Computed values

When CsAsBr4 (space group No. 65) is calculated with PET-OMAD-S (machine-learned potential), the average volume per atom is 39.6 A^3/atom.

We ran PBEsol on Zn2SSe (space group P3m1) (+2.25% biaxial strain in the (0001) plane) and found that its average volume per atom is 21.4 A^3/atom.

We ran PBE+D3(BJ) on CdZnSSe (space group No. 156) (under +1.12% shear between [0001] and [11-20]) and found that its theoretical smallest direct gap is 0.723 eV. As measured, Cd0.5Zn0.5S0.5Se0.5 (wurtzite, P63mc) has a band gap of 2.45 eV (film, 300 K, optical transmission).

We ran PBE on MnPTe3 (space group No. 148) and found that its magnetization M is 0.35 μB per atom.

We ran PET-OMAD-S (machine-learned potential) on SnGe4SeTe4 (space group Cm) and found that its average volume per atom is 26.2 A^3/atom.

We ran PBEsol on ScInGa2O6 (space group P3m1) (at 2 GPa) (remark: without LO-TO splitting) and found that its top zone-centre optical mode is 721 cm-1.

When the Ti-Au-Cu compound TiAuCu2 (space group No. 123) is calculated with PBE, the density of states within about 0.2 eV of the Fermi energy is 0.764 states/eV per atom, the spin polarization ratio near the Fermi energy is 24.65 % and the maximum atom-resolved spin moment is 0.315 μ_B.

When Sr2AlFeO6 (strontium aluminum iron oxide) (space group No. 123) is calculated with PET-OMat-S (machine-learned potential), the arithmetic mean of the Voigt and Reuss shear moduli is 80.87 GPa, the polycrystalline Young's modulus (Hill) is 199.5 GPa, the elastic constant C11 is 229.5 GPa, the elastic constant C12 is 72.69 GPa, the elastic constant C13 is 75.74 GPa and the elastic constant C33 is 216.5 GPa.

We ran PBEsol on Co3Ni2Si10 (cobalt nickel silicide) (space group No. 12) (biaxially strained by -3% in the (001) plane) and found that its longest Co bond length in the first coordination shell is 2.300 Å and its strain perpendicular to the (001) plane is 2.978 %.

We ran PBE on cotunnite-type calcium hydride (space group No. 62) (under +6.75% shear between [001] and [100]) and found that its theoretical band-gap energy is 2.91 eV.

When A15 Mo3Pt (uniaxial strain ε = -1.6% along [111]) is calculated with PBEsol, the unit-cell parameter a is 4.954 Å, the ρ is 13.20 g/cm^3, the mean NN distance is 2.549 Å, the shortest bond length from Mo to its first coordination sphere is 2.477 Å, the longest Mo bond length in the first coordination shell is 3.089 Å and the mean strain normal to the load axis is 0.677 %. Measurements on unstrained Mo3Pt (Pm-3n) find a = 4.987 Å.

We ran PBE on the Co-Fe-Ni compound CoFeNi2 (space group No. 99) and found that its average volume per atom is 11.1 A^3/atom.

When MnNi3F8 (space group P2/m) (-2.4% biaxial strain in the (001) plane) is calculated with PET-OMat-S (machine-learned potential), the strain energy per atom is 4.966 meV atom⁻¹ and the mean in-plane stress (negative in compression) is -2.667 GPa.

When In2GaAlO6 (space group P-6m2) (-2% biaxial strain in the (11-20) plane) is calculated with LDA (remark: doubtful), the m_h* (harmonic average over directions) is 1.769 m₀.

We ran PBE on CoNi2P3 (space group Cmc21) and found that its formation energy is -0.49 eV/atom.

We ran PBE on PdCo3 (space group Pm-3m) (remark: without LO-TO splitting) and found that its top zone-centre optical mode is 229 cm-1.

When zinc chloride (space group No. 164) is calculated with rev-vdW-DF2, the theoretical smallest direct gap is 4.150 eV.

We ran LDA on ordered W0.5Mo0.5N (space group No. 164) (biaxially strained by -0.5% in the (0001) plane) and found that its density of states within about 0.2 eV of the Fermi energy is 0.416 states/eV per atom and its mean Fermi velocity ⟨v_F⟩ is 7.699 10⁵ m/s.

We ran PBE on Ba2Pd4PSi3 (space group No. 99) and found that its average volume per atom is 20.2 A^3/atom.

When SrGa2H2 (strontium gallium hydride) (space group No. 164) is calculated with PBEsol, the density of states within about 0.2 eV of the Fermi energy is 0.048 states/eV per atom, the polarization-averaged intraband plasma energy is 1.738 eV, the orientationally averaged ρλ figure of merit is 102.8 10⁻¹⁶ Ω m² and the ρλ figure of merit for basal-plane transport is 100.6 10⁻¹⁶ Ω m².

We ran PBE on BaCoSnTe4 (barium cobalt tin telluride) (space group No. 82) and found that its formation energy is -0.43 eV/atom.

We ran r2SCAN on Ag2CeAs2 (silver cerium arsenide) (space group No. 164) (remark: doubtful: it includes the strain energy of another functional's geometry) and found that its formation energy is -0.70 eV/atom.

When a 2D slab of SnSSe is calculated with GLLB-SC, the m_h* (harmonic average over directions) is 0.403 m₀.

When V3GeN (space group No. 63) (at a pressure of 10 GPa) is calculated with rev-vdW-DF2, the theoretical band-gap energy is 0.00 eV.